Calculated properties

When the (11-20) surface of CuPt-ordered GaAlAs2 (R3m) is calculated with DFT (r2SCAN), the adsorption energy of whole H2O in r2SCAN is -1.32 eV. When GaLi₃F₆ (R3) is calculated with DFT (r2SCAN), the calculated band gap is 7.86 eV. When Ti₄ZrSr₅O₁₅ (R-3m) is calculated with hybrid DFT (HSE06), the calculated band gap is 3.52 eV. Experimentally, SrTi0.8Zr0.2O3 (alloy, Pm-3m) has a band gap of 3.19 eV (nanostructure, UV-visible absorption onset). When Zn₈Ni₄Ho (100) (I4/mmm) (nonmagnetic calculation) is calculated with DFT (r2SCAN), the surface energy is 1.40 J/m2. We ran r2SCAN+rVV10 on orthorhombic AlYO₃ (001) and found that its surface energy is 2.05 J/m2. When the (001) surface of TaPd (P4/nmm) is calculated with RPBE (remark: on (001), nearest to Pd), the barrier to splitting gaseous H2 in RPBE is 0.60 eV, the transition-state energy for splitting H2 in RPBE is 0.60 eV and the energy of H2's fragments side by side in RPBE is -0.22 eV. When Zr₅HfN₅ (C2/m) is calculated with DFT (PBEsol), the net moment is 0.00 μB/atom. When Ni₃MnSc₂ (R-3m) is calculated with DFT (r2SCAN), the largest atomic moment is 3.25 μB, the magnetisation is 0.47 T, the size of the spin polarisation at Fermi level is 25 % and the lead of parallel spins over the best other order is 99 meV per magnetic atom. When the (-111) surface of Sb7(PF6)F34 (P-1) is calculated with r2SCAN+rVV10, the ionization energy is 10.59 eV. When HfCoGe2 (Pbam) is calculated with DFT (r2SCAN), the energy of formation is -0.44 eV/atom. We ran hybrid DFT (HSE06) on Fe₂Cs₄O₅ (C2/c) and found that its volume is 22.8 Å³/atom. We ran the study of a defect (r2SCAN, against HSE06's band edges) on a Ge-on-Se substitution (GeSe) in In₂Cu₂SeS₃ (C2) and found that its defect's formation energy in mid-gap, under the growth that favours it is 2.01 eV and its defect's formation energy in mid-gap on its cheapest site, under the growth that favours it is 2.01 eV. When Fe₈Co₃ZnO₁₆ (Cm) is calculated with r2SCAN+U, the largest atomic moment is 3.97 μB, the magnetisation is 0.74 T and the lead of parallel spins over the best other order is -171 meV per magnetic atom. When Ni2SiO4 (Pnma) is calculated with hybrid DFT (HSE06), the net moment is 0.00 μB/atom. When PbBiO₅As (P-1) is calculated with DFT (r2SCAN), the volume is 16.2 Å³/atom. When InZnPSe (R3m) is calculated with the study of doping limits (r2SCAN+rVV10, against HSE06's band edges), the n-type doping limit below the conduction-band bottom is 0.26 eV and the p-type doping limit above the valence-band top is 0.38 eV. When Sr₂MgB₂O₆ (C2/m) is calculated with PBEsol ΔSCF, scaled to measurement, the estimated energy of Ce³⁺'s lowest 4f-5d absorption is 3.48 eV. When the (11-20) surface of WAl5 (P6322) is calculated with DFT (r2SCAN), the work function is 4.25 eV. When YCuOSe (P4/nmm) is calculated with hybrid DFT (HSE06), the calculated band gap is 2.43 eV. As measured, it has an optical gap of 2.58 eV (polycrystal, bulk sample). When Sr2Zr3O8 (C2/m) is calculated with DFT (r2SCAN), the volume is 15.4 Å³/atom. We ran hybrid DFT (HSE06) on AgMgInSe3 (C2221) and found that its net moment is 0.00 μB/atom. When In (Fm-3m) (no spin) is calculated with r2SCAN+rVV10, the energy of formation is 0.00 eV/atom. We ran DFT (r2SCAN) on Bi₂CaO₆ (P-31m) (temperature: 300, carriers: electrons, doping: 19) and found that its ratio of the best axis's peak power factor with electrons at 300 K by AMSET to the worst axis's at that doping is 1.4, its peak figure of merit with electrons at 300 K for an assumed lattice is 0.09, its electrons' deformation potential is 4.4 eV, its electronic permittivity, as AMSET was given it is 4.3, its static permittivity, as AMSET was given it is 11.2 and its polar phonon's effective energy is 52 meV. We ran r2SCAN+rVV10 on MoAl₂O₆ (P4₂/mnm) and found that its density is 4.76 g/cm³, its energy above competing phases is 31 meV/atom and its cohesive energy is 6.17 eV/atom.